Within HSE06@PBE, ordered Cd₀.₂₅Zn₀.₇₅O (P4̄m2) is found to have a calculated minimum direct energy gap of 1.776 eV. In experiments on Cd0.25Zn0.75O (alloy, P63mc), the band gap is 2.46 eV (film, near-band-edge luminescence).
Re₃N₂S₃ (P6̄2m) was studied in DFT (PBEsol), where its average volume per atom equals 12 Å3/atom.
IrPtSi₂ (Pmn2₁) was studied in PET-OMAD-S (machine-learned potential), where its formation energy from the elements equals -0.8 eV per atom.
Pd4Se3S5 (R3) (+0.8% biaxial strain in the (0001) plane) was studied in PW91, where its calculated Eg equals 0.0 eV.
Sn₂WSiO₈ (R3m) was studied in DFT (PBEsol), where its average volume per atom equals 27 Å3/atom.
Within PET-OMat-S (machine-learned potential), CaGe2 (P-3m1) is found to have a formation energy from the elements of -0.5 eV per atom.
Within PET-MAD-S 1.6 (machine-learned potential), ordered Na₀.₅Li₀.₅FeP (P4mm) ((001)-plane biaxial strain: +0.5%) is found to have an energy difference ΔE with respect to the unstrained lattice of 0.378 meV per atom and an avg. in-plane stress (+ = tension) of 0.812 GPa.
Within SevenNet-0 (machine-learned potential), MgZnSnSe₄ (C2/m) is found to have a formation energy from the elements of -0.6 eV per atom.
Within DFT-LDA, BiSbSTe₂ (R3m) is found to have a G_VRH of 24.51 GPa, an isotropic Young's modulus in the Voigt–Reuss–Hill (VRH) scheme of 61.14 GPa, an elastic tensor component C11 of 91.64 GPa, an elastic tensor component C12 of 24.15 GPa, an elastic tensor component C13 of 26.24 GPa and an elastic tensor component C33 of 45.52 GPa.
ordered CdS₀.₂₅Se₀.₅Te₀.₂₅ (Pmm2) (-2% axial strain in the [010] direction) was studied in HSE06 hybrid DFT, where its calculated minimum direct energy gap equals 1.059 eV.
PbZnSSe (Pmm2) was studied in DFT (PBE), where its hole effective mass (harmonic mean over directions) equals 0.565 m0.
AlC₂N (Pmm2) was studied in PET-OMat-S (machine-learned potential), where its formation energy from the elements equals 0.4 eV per atom.
Within DFT (PBEsol), BeGeCTe (I2₁2₁2₁) is found to have a formation energy from the elements of 0.4 eV per atom.
ordered Ge₀.₅Si₀.₅C (P6̄m2) ((0001)-plane biaxial strain: +0.75%) was studied in DFT-LDA, where its average volume per atom equals 15 Å3/atom.
hafnium disulfide (Fd3̄m) ((111)-plane biaxial strain: +1%) was studied in GLLB-SC, where its calculated Eg equals 1.7 eV. Experimentally, HfS2 (P-3m1) has a band gap of 1.96 eV (n-type).
rock-salt gallium nitride (Fm3̄m) was studied in DFT (PBE), where its formation energy from the elements equals 0.0 eV per atom. Experiment gives GaN (P63mc) a formation enthalpy of -130 kJ/mol, or -0.67 eV per atom (a quantity whose measured values have been debated).
rhombohedral antimony (R3̄m) was studied in r2SCAN meta-GGA, where its ρ equals 6.422 g cm⁻³, its mean NN distance equals 2.928 angstrom, its cell length a equals 4.345 angstrom, its unit-cell edge length c equals 11.55 angstrom and its shortest Sb nearest-neighbor distance equals 2.928 angstrom. Experiment gives Sb (R-3m) a density of 6.7 g/cm³ (cast) and a = 4.307, c = 11.273 Å (trigonal).
A 2D sheet of ordered PtS₀.₅Te₀.₅ was studied in DFT (PBE) (remark: doubtful), where its WF equals 4.5 eV.
ordered FeSn₀.₅Si₀.₅ (P6̄m2) was studied in MACE-MPA-0 (machine-learned potential) (remark: without LO-TO splitting), where its ω_max(Γ) equals 272 1/cm.
Within DFT (PBE), InAlO₃ (P6₃/mmc) is found to have a formation energy from the elements of -2.2 eV per atom.
Within r2SCAN meta-GGA, a 2D sheet of PtAsF (uniaxial strain εyy = +3%, y in-plane and ⊥ shortest lattice vector) is found to have a calculated Eg of 2.0 eV.
Within HSE06 hybrid DFT, ScTlS₂ (P6₃/mmc) ((101̄0)-plane biaxial strain: -1.2%) is found to have a calculated Eg of 1.5 eV. In experiments on unstrained ScTlS2 (P63/mmc), the band gap is 1.51 eV (optical).
Within PW91, HfSn3O8 (Pmmm) is found to have a me* of 0.23 m0.
ordered Hf₀.₅Ti₀.₅O₂ (I4̄m2) was studied in PBE0, where its calculated Eg equals 4.4 eV. As measured, Hf0.5Ti0.5O2 (orthorhombic, Pbcn) has an optical gap of 3.42 eV (film, annealed, indirect allowed transition, XPS Hf:Ti 0.38:0.62, optical absorption).
ordered NiGe₀.₄Si₀.₆ (P4/mmm) was studied in DFT (PBEsol), where its near-Fermi-level density of states (DOS, window half-width ≈ 0.2 eV) equals 0.344 states/eV per atom.
ordered Hf₀.₅Zr₀.₅ (R3̄m) was studied in DFT (PBE), where its calculated Eg equals 0.0 eV.
Within DFT (PBE), a 2D sheet of manganese thiogallate (under an in-plane biaxial strain of +1.5%) is found to have a mean NN distance of 2.359 angstrom, a geometric thickness (center to center of the outermost atoms) of 9.079 angstrom, a minimum distance from Mn to its nearest neighbors of 2.325 angstrom and a distance from Mn to its farthest first-shell neighbor of 2.435 angstrom.
Ag₃Ni₃Sn₂ (P4mm) was studied in SevenNet-0 (machine-learned potential), where its G_VRH equals 15.83 GPa, its isotropic Young's modulus in the Voigt–Reuss–Hill (VRH) scheme equals 45.04 GPa, its Poisson's ratio (Hill) equals 0.423, its longitudinal wave speed cL in a polycrystal equals 3.550 km/s, its polycrystalline transverse sound velocity equals 1.300 km/s and its θD from elastic constants equals 173.2 K.
titanium nitride (Fm3̄m) (lattice fixed to that of HfN) was studied in DFT (PBE) (remark: without LO-TO splitting), where its ω_max(Γ) equals 283 1/cm.
Within SevenNet-0 (machine-learned potential), ZrSi₂C₃ (P3m1) is found to have a G_VRH of 56.35 GPa, an isotropic Young's modulus in the Voigt–Reuss–Hill (VRH) scheme of 154.1 GPa, an elastic tensor component C11 of 314.0 GPa, an elastic tensor component C12 of 134.1 GPa, an elastic tensor component C13 of 116.4 GPa and an elastic tensor component C33 of 376.8 GPa.
ordered MgSn₀.₅Si₀.₅N₂ (C2) ((001)-plane biaxial strain: +1.2%) was studied in r2SCAN meta-GGA, where its hole effective mass (harmonic mean over directions) equals 4.083 m0, its energy difference ΔE with respect to the unstrained lattice equals 2.990 meV per atom and its avg. in-plane stress (+ = tension) equals 3.429 GPa.
Within PBE0, tetragonal Ruddlesden-Popper Sr3Hf2O7 (I4/mmm) (+1.6% biaxial strain in the (001) plane) is found to have a calculated Eg of 5.9 eV.